DFT results

## K6ZnSe4 in P63mc, (0001) biaxial strain, ε = -0.75%
r2SCAN meta-GGA results
lattice constant a: 10.12 Å
lattice constant c: 7.963 Å
ρ_calc: 2.899 g/cc
average nearest-neighbour interatomic distance: 2.935 Å
shortest Se–X distance (X in the first shell): 2.526 Å
maximum first-shell Se–neighbour separation r_max: 2.539 Å

## GdZn3As3 in Pnma
PBE+U results
lattice constant a: 12.60 Å
unit-cell parameter b: 4.053 Å
lattice constant c: 11.50 Å

## K3Cl2Br in P-3m1, (0001) biaxial strain, ε = +1%
GGA-PBE results
lattice constant a: 5.502 Å
lattice constant c: 6.786 Å
ρ_calc: 2.502 g/cc
average nearest-neighbour interatomic distance: 3.310 Å
shortest Br–X distance (X in the first shell): 3.393 Å
maximum first-shell Br–neighbour separation r_max: 3.400 Å

## ordered Zr0.5Ti0.5Si in Pmc21
GGA-PBEsol results
lattice constant a: 3.701 Å
unit-cell parameter b: 5.139 Å
lattice constant c: 6.739 Å
ρ_calc: 5.060 g/cc
average nearest-neighbour interatomic distance: 2.529 Å

## VSnS4 in P3m1, no spin
PBE+D3(BJ) results
lattice constant a: 3.445 Å
lattice constant c: 11.47 Å
ρ_calc: 4.196 g/cc
average nearest-neighbour interatomic distance: 2.464 Å

## NaMnH3 in Pm-3m, (111) biaxial strain, ε = -0.75%
GGA-PBEsol results
remark: not the ground state
lattice constant a: 3.680 Å
ρ_calc: 2.698 g/cc
average nearest-neighbour interatomic distance: 1.990 Å
shortest H–X distance (X in the first shell): 1.840 Å
maximum first-shell H–neighbour separation r_max: 1.840 Å
εzz (z normal to the (111) plane): 0.445 %

## CuAlCr4S8 in F-43m
GGA-PBE results
lattice constant a: 9.962 Å
ρ_calc: 3.729 g/cc
average nearest-neighbour interatomic distance: 2.320 Å
shortest Al–X distance (X in the first shell): 2.294 Å
maximum first-shell Al–neighbour separation r_max: 2.294 Å
experimental value: a = 9.941 Å (300 K, synchrotron powder XRD)

## SrPbGe2O6 in P4/mmm
GGA-PBEsol results
lattice constant a: 5.401 Å
lattice constant c: 3.824 Å
ρ_calc: 7.978 g/cc
average nearest-neighbour interatomic distance: 2.067 Å
shortest Sr–X distance (X in the first shell): 2.681 Å
maximum first-shell Sr–neighbour separation r_max: 2.701 Å

## FeCo3Pd2 in P3m1
GGA-PBEsol results
lattice constant a: 2.600 Å
lattice constant c: 24.84 Å
ρ_calc: 10.17 g/cc
average nearest-neighbour interatomic distance: 2.495 Å

## MgCdZnO3 in Cm, under 12 GPa pressure
GGA-PBEsol results
lattice constant a: 10.84 Å
unit-cell parameter b: 3.234 Å
lattice constant c: 4.564 Å
ρ_calc: 5.715 g/cc
average nearest-neighbour interatomic distance: 1.950 Å
shortest Mg–X distance (X in the first shell): 1.908 Å

## Hf5NbN6 in C2/m
GGA-PBE results
lattice constant a: 13.93 Å
unit-cell parameter b: 3.195 Å
lattice constant c: 6.390 Å
ρ_calc: 12.83 g/cc
average nearest-neighbour interatomic distance: 2.234 Å
β (conventional cell): 103.2 °

## arsenic, atomically thin sheet
GGA-PBEsol results
lattice constant a: 3.697 Å
unit-cell parameter b: 4.444 Å
average nearest-neighbour interatomic distance: 2.457 Å
vertical height h between the lowest and highest atoms: 2.398 Å

## ordered CdSe0.5Te0.5 in P3m1
GGA-PBE results
lattice constant a: 4.535 Å
lattice constant c: 7.424 Å
ρ_calc: 5.417 g/cc
average nearest-neighbour interatomic distance: 2.734 Å

## ScInSi2O7 in C2
GGA-PBEsol results
lattice constant a: 6.571 Å
unit-cell parameter b: 8.582 Å
lattice constant c: 4.717 Å
ρ_calc: 4.197 g/cc
average nearest-neighbour interatomic distance: 1.720 Å
β (conventional cell): 102.7 °

## ordered SrZr0.5Ti0.5S3 in P-3m1
GGA-PBE results
lattice constant a: 6.708 Å
lattice constant c: 6.101 Å
ρ_calc: 3.539 g/cc
average nearest-neighbour interatomic distance: 2.599 Å

## WAl4 in Cm
GGA-PBE results
lattice constant a: 5.278 Å
unit-cell parameter b: 17.82 Å
lattice constant c: 5.243 Å
ρ_calc: 5.985 g/cc
average nearest-neighbour interatomic distance: 2.627 Å
β (conventional cell): 99.97 °
experimental value: density = 6.04 g/cm³ (X-ray)